Computed values

DFT-r2SCAN gives Al5C3N in P63mc (-1.5% isotropic strain within the (10-10) plane) an energy relative to the unstrained cell of 6.344 meV/atom and a mean in-plane stress, positive in tension of -6.122 GPa. DFT-PBEsol predicts that RbAgGaF6 in C2 has a volume of 17.7 Å³ per atom. Experiment gives unstrained GeO2 (rutile-type, P42/mnm) a highest zone-centre phonon of 873 cm⁻¹ (300 K, micro-Raman spectroscopy). DFT-r2SCAN gives GeO2 in Pna21 (-0.5% uniaxial strain along [100]) (remark: without LO-TO splitting) a highest zone-center phonon frequency of 952 cm⁻¹. DFT-PBEsol predicts that ordered MgS0.2Se0.8 in Immm has a hole mass (harmonic mean over directions) of 0.565 m_e, a shear modulus (Hill average) of 46.22 GPa, a Young's modulus (Hill average) of 113.0 GPa, a Poisson's ratio (Hill average) of 0.222 and a longitudinal speed of sound in a polycrystal of 5.707 km/s.